Simulation summary

compound  symmetry  case  theory  remark  result  lab value
BeZnTe2  Pmn21  -2.4% uniaxial strain along [001]  WC  -  calculated band gap 1.95 eV  -
RuAl2 intermetallic  #139  [110] axis strained by -2.25%, remaining dimensions unchanged  r2SCAN  -  calculated band gap 0.00 eV  unstrained RuAl2 (Fddd): band gap 0.3 eV (polycrystal, 95% dense, Arrhenius fit of resistivity above 500 K)
NaCd2InSe2S2  #42  -  r2SCAN  without LO-TO splitting  highest optical phonon frequency at Γ 303 cm^-1  -
aluminum arsenide (AlAs)  -  external pressure of 6 GPa  PET-OMAD-S (machine-learned potential)  -  longitudinal wave velocity of the polycrystalline aggregate 5.972 km s⁻¹; aggregate shear-wave velocity VS 2.992 km s⁻¹; Debye temperature from elastic constants 360.8 K  AlAs (F-43m) at ambient pressure: longitudinal speed of sound 5.7 km/s (approximate, derived from GaAs/AlAs superlattice line frequencies with elastic model, along growth axis, Raman folded acoustic phonons); AlAs (sphalerite, F-43m) at ambient pressure: Debye temperature 400 K